Calculations on cubic Mn<sub>3</sub>Pb (Pm-3m) with MS-PBEl (remark: not the ground state) yield a net magnetic moment of 2.85 μB per atom.
Calculations on rhombohedral Hf<sub>2</sub>InN (R3m) with DFT-LDA yield a density of states within about 0.2 eV of the Fermi level of 0.376 states/eV per atom and a mean Fermi velocity of 4.531 10⁵ m/s.
Calculations on monoclinic MgSn<sub>2</sub>HgTe<sub>4</sub> (P2/m) with r2SCAN meta-GGA yield a density of states within about 0.2 eV of the Fermi level of 0.290 states/eV per atom.
Calculations on tetragonal FeNi<sub>3</sub>Al<sub>4</sub> (P4/mmm) (-1.2% equibiaxial strain in (100)) with PET-OMAD-S (machine-learned potential) (remark: without LO-TO splitting) yield a highest zone-center phonon frequency of 404 cm⁻¹.
Measurements on unstrained SrTiO3 (I4/mcm) find a volume of 11.84 Å³/atom (diffraction). With PET-MAD-S 1.6 (machine-learned potential), we obtain for tetragonal SrTiO<sub>3</sub> (under uniaxial strain of +2% in the [100] direction) a volume of 12.0 Å³ per atom.
With DFT (PBEsol), we obtain for Ba4Se2STe (Pmmm) a volume of 35.9 Å³ per atom.
In the lab, Cu2WS4 (I-42m) shows an optical gap of 2.1 eV (roughly, at an unstated temperature, by diffuse reflectance, on a powder). Calculations on I-Cu<sub>2</sub>WS<sub>4</sub> with SG4 yield a calculated band gap of 1.47 eV.
With DFT (PBEsol), we obtain for ScAlF6 (R-3) a highest zone-centre vibration of the computed cell of 676.3 cm⁻¹ and an energy of mixing from AlF3 and ScF3 in the R-3c structure of -5.992 meV/atom.
With r2SCAN meta-GGA, we obtain for cubic Mg<sub>2</sub>PtAg (Fm-3m) a density of states within about 0.2 eV of the Fermi level of 0.301 states/eV per atom, a mean Fermi velocity of 10.92 10⁵ m/s, a shear modulus (Hill average) of 36.62 GPa, a Young's modulus (Hill average) of 98.01 GPa, an elastic constant C11 of 121.2 GPa and an elastic constant C12 of 90.88 GPa.
With DFT (PBEsol), we obtain for tetragonal Cd<sub>2</sub>SeO (P-4m2) a highest zone-centre vibration of the computed cell of 381.5 cm⁻¹.
When unstrained Fe3Ge (cubic, Pm-3m) is measured, the saturation moment per atom is 1.65 μB. With DFT-LDA, we obtain for cubic Fe<sub>3</sub>Ge (Pm-3m) (under uniaxial strain of -1% in the [111] direction) a net magnetic moment of 1.55 μB per atom.
In the lab, Nb3Ga2 (P4/mbm) shows a volume of 16.77 Å³/atom (diffraction). Calculations on tetragonal Nb<sub>3</sub>Ga<sub>2</sub> (P4/mbm) with SOGGA yield a volume of 16.3 Å³ per atom.
With r2SCAN meta-GGA, we obtain for Ca2Rh (Fm-3m) a formation energy of -0.23 eV per atom.
Calculations on delafossite CuInO<sub>2</sub> (R-3m) (under uniaxial strain of -0.75% in the [11-20] direction) with DFT (PBEsol) yield a calculated smallest direct gap of 0.699 eV.
With DFT-LDA, we obtain for tetragonal HfPtO<sub>4</sub> (I4<sub>1</sub>md) (remark: doubtful: it includes the strain energy of another functional's geometry) a formation energy of -2.35 eV per atom.
Calculations on tetragonal TlInCd<sub>2</sub>F<sub>4</sub>Cl<sub>2</sub> (I4mm) (under 2 GPa pressure) with r²SCAN+SOC yield a calculated smallest direct gap of 2.611 eV.
Calculations on monoclinic Zr<sub>2</sub>Fe<sub>2</sub>Al (C2/m) with HISS yield a calculated band gap of 0.00 eV.
Calculations on rhombohedral Ta<sub>2</sub>Si<sub>3</sub>C<sub>4</sub>Ge (R3m) (under 6 GPa pressure) with MS-B86bl yield a volume of 13.2 Å³ per atom.
Calculations on B2PN (I-42d) with DFT (PBEsol) yield a mean electron effective mass of 0.33 electron masses.
Calculations on triclinic B<sub>6</sub>As<sub>3</sub>PSb<sub>2</sub> (P1) with DFT (PBEsol) yield a mean electron effective mass of 0.29 electron masses.
With HSE06 hybrid DFT, we obtain for HgZn3Te3S (Cm) a mean distance from S to its 4 nearest neighbours of 2.493 Å and a mean distance from Te to its 4 nearest neighbours of 2.687 Å.
Calculations on trigonal W<sub>3</sub>VSi<sub>2</sub>C<sub>6</sub> (P3m1) (under 2.5 GPa pressure) with DFT (PBEsol) yield a density of states within about 0.4 eV of the Fermi level of 0.490 states/eV per atom.
With MACE-MPA-0+D3(BJ) (machine-learned potential), we obtain for rhombohedral LuH<sub>2</sub>Br (R-3m) a lowest optical phonon at the zone centre (negative if imaginary) of 45.03 cm⁻¹.
With HISS, we obtain for tetragonal CaZnGa<sub>2</sub>Al (I-4m2) (-1.5% equibiaxial strain in (001)) a lowest optical phonon at the zone centre (negative if imaginary) of 102.9 cm⁻¹.